Ge4H, sheet, with F for the outermost H by DFT (PBEsol) -> conduction band minimum below the vacuum level 6.94 eV
rhombohedral SnSiGe<sub>2</sub> (R3m), Al<sub>Sn</sub> defect, 1/7 substitution by PET-MAD-S 1.6 (machine-learned potential) -> energy of substitution -0.34 eV
monoclinic PbSeO<sub>3</sub>(001) (P2<sub>1</sub>/m), 6.4 Å thin film by DFT-LDA -> IP 6.15 eV
YSc2InN4 (I-4m2) by HSEsol -> calculated band gap 1.69 eV
La2Al2I (P63/mmc), neutral La vacancy, 30-atom cell by PW91 -> electronic density of states near the Fermi level (within about 0.4 eV) 0.568 states/eV per atom
tetragonal La<sub>2</sub>NiZnSb<sub>4</sub> (P-4m2), V<sub>Zn</sub>[0] defect, 32-atom host supercell by r2SCAN meta-GGA -> electronic density of states near the Fermi level (within about 0.4 eV) 0.445 states/eV per atom
CsSi (Cmcm), neutral N interstitial, 36-atom cell by optB88-vdW (remark: doubtful) -> electronic density of states near the Fermi level (within about 0.4 eV) 0.486 states/eV per atom
rhombohedral MgNiTi<sub>2</sub>O<sub>6</sub> (R3), Ti<sub>Ni</sub>[0] defect, 40-atom supercell, referenced to the pure elements by DFT (PBEsol) -> defect formation energy -4.69 eV
InAs, (110) film, about 9 Å thick, with P for the outermost As by DFT (PBEsol) -> average nearest-neighbour interatomic distance 2.563 Å, separation of the outermost nuclei along the surface normal 6.734 Å, substituent–host nearest-neighbor distance in the film 2.547 Å
monoclinic SnPtS<sub>2</sub>Se<sub>2</sub> (Pm), free-standing 2D crystal, N = 2 layers by DFT (PBEsol) (remark: doubtful) -> IP 5.87 eV
cubic ZrOS by r2SCAN meta-GGA -> bulk modulus B 143 GPa
α-SrSi<sub>2</sub>(001), 6.5 Å thin film by HSE06+D3(BJ)-ATM -> calculated band gap 0.00 eV [experiment: bulk SrSi2 (P4132): band gap 0.04 eV (infrared optical conductivity)]